{"compound": "Rb2MgMnF6", "space_group": "P4/mmm", "method": "DSH", "remark": "not the ground state", "calculated band gap [eV]": 9.3}
{"compound": "Cu4 Ga1 In1 Mn1 Zn1", "space_group": "P4/mmm", "method": "WC", "calculated band gap [eV]": 0.0}
{"compound": "Al1 Ca1 In2 Mg1", "space_group": "I-4m2", "method": "DFT-PBEsol", "calculated band gap [eV]": 0.0}
{"compound": "Hg1 S1", "space_group": "R3m", "method": "vdW-DF3-opt2", "calculated band gap [eV]": 0.0, "expt.": "Hg1 S1 (trigonal): band gap 2.0 eV (approximate value)"}
{"compound": "Mn2PtPdNi2", "space_group": "P4/mmm", "system": "at 6 GPa", "method": "DFT (LDA)", "calculated band gap [eV]": 0.0}
{"compound": "CdHgZn2S4", "space_group": "I-42m", "system": "+2% uniaxial strain along [001]", "method": "hybrid DFT (HSE06)", "calculated band gap [eV]": 2.0}
{"compound": "In3BP3As", "space_group": "Amm2", "method": "sX-LDA", "remark": "doubtful: the gap is so narrow that the bands may be crossed or inverted", "calculated band gap [eV]": 0.0}
{"compound": "Ga7P2As3Sb2", "space_group": "Cm", "system": "at 0.5 GPa", "method": "hybrid DFT (HSE06)", "calculated band gap [eV]": 1.0}
{"compound": "Co1 Rh4", "space_group": "I4/m", "method": "BLYP", "calculated band gap [eV]": 0.0}
{"compound": "Sn2Te", "space_group": "P63/mmc", "method": "BLYP", "calculated band gap [eV]": 0.0}
{"compound": "Cu1 F4 Sr1", "space_group": "I4/mcm", "method": "hybrid DFT (HSE06)", "calculated band gap [eV]": 5.2}
{"compound": "Ca1 Cl4 I2 Rb1 V1", "space_group": "C2", "system": "opposite spins on successive (010) layers", "method": "DFT (r2SCAN)", "calculated band gap [eV]": 0.9}
{"compound": "Au1 Cl3", "space_group": "P2_1/c", "system": "at 1.5 GPa", "method": "GW (G0W0@PBEsol)", "calculated band gap [eV]": 2.6}
{"compound": "C4 Mo1 Si1 Ti2", "space_group": "P3m1", "system": "-3% isotropic strain within the (0001) plane", "method": "hybrid DFT (HSE06)", "calculated band gap [eV]": 0.0}
{"compound": "Pd5 Ti2 Zr1", "space_group": "I4/mmm", "method": "hybrid DFT (HSE06)", "calculated band gap [eV]": 0.0}
{"compound": "TiCo2Zn3", "space_group": "Cmmm", "system": "on the lattice of MnCo2Zn3", "method": "BEEF-vdW", "calculated band gap [eV]": 0.0}
{"compound": "Bi1 I1", "space_group": "F-43m", "method": "hybrid DFT (HSE06)", "calculated band gap [eV]": 0.0, "expt.": "Bi1 I1 (C2/m): band gap 0.12 eV (at 316 K, by angle-resolved photoemission, on a single crystal)"}
{"compound": "Co2 Ge1 Si1 Ti2", "space_group": "Pmc2_1", "system": "Pmc21 atomic arrangement with 25% mixed pairs", "method": "HSE12s", "calculated band gap [eV]": 0.0}
{"compound": "Ba2 Bi1 Pd4 Sn3", "space_group": "P-4m2", "method": "hybrid DFT (HSE06)", "calculated band gap [eV]": 0.0}
{"compound": "KLaTi2O6", "space_group": "P4/mmm", "method": "DFT (LDA)", "calculated band gap [eV]": 1.8}
{"compound": "Ca1 Cu6 Si2", "space_group": "P4/mmm", "method": "hybrid DFT (HSE06)", "calculated band gap [eV]": 0.0}
{"compound": "Hf1 Te1", "space_group": "P4/nmm", "system": "+1.2% isotropic strain within the (001) plane", "method": "rSCAN", "calculated band gap [eV]": 0.0}
{"compound": "Pb2ZrSnO6", "space_group": "P4/mmm", "method": "DD-PBE0", "calculated band gap [eV]": 3.5}
{"compound": "Ba2 Bi1 Dy1 O6", "space_group": "Fm-3m", "method": "DFT (r2SCAN)", "calculated band gap [eV]": 0.0}
{"compound": "O2 Si1", "space_group": "Ia-3d", "system": "+1.5% isotropic strain within the (111) plane", "method": "DD-PBE0", "calculated band gap [eV]": 10.6, "expt.": "unstrained O2 Si1 (phase not stated): band gap 9.0 eV (300 K)"}
{"compound": "Co3 Ge1 Si2 Ti3", "space_group": "P-6", "system": "-1.5% [0001] uniaxial strain", "method": "DFT (r2SCAN)", "calculated band gap [eV]": 0.0}
{"compound": "C10H6I2N2O4", "space_group": "P-1", "method": "mBEEF", "calculated band gap [eV]": 1.5}
{"compound": "A15 V3Si", "space_group": "Pm-3n", "system": "+1.5% [111] uniaxial strain", "method": "DFT-PBEsol", "calculated band gap [eV]": 0.0, "expt.": "unstrained V3Si (Pm-3n): band gap 0 eV (a metal, no gap)"}
{"compound": "Hg3 S4 Sn1", "space_group": "P-43m", "system": "+2% isotropic strain within the (001) plane", "method": "GW (G0W0@r2SCAN)", "calculated band gap [eV]": 0.9}
{"compound": "As2 Cd1 Na4", "space_group": "R-3m", "system": "-1.2% isotropic strain within the (0001) plane", "method": "evGW0@r2SCAN", "calculated band gap [eV]": 1.4}
{"compound": "Ca2 Mn1 O6 Sb1", "space_group": "C2/m", "system": "strained +2.4% in shear between [001] and [010]", "method": "r2SCAN+rVV10", "remark": "not the ground state", "calculated band gap [eV]": 0.7}
{"compound": "kesterite Cu2ZnSnSe4", "space_group": "I-4", "system": "+1.5% isotropic strain within the (110) plane", "method": "SG4", "calculated band gap [eV]": 0.0, "expt.": "unstrained Cu2ZnSnSe4 (tetragonal (kesterite or stannite), I-4): band gap 0.95 eV (300 K, spectroscopic ellipsometry)"}